How well do first-principles methods describe K9Y3Si12O32F2 (P-1)?

Volume
- calculated, r²SCAN: 15.06 Å³/atom
- measured: 14.94 Å³/atom (298 K, diffraction)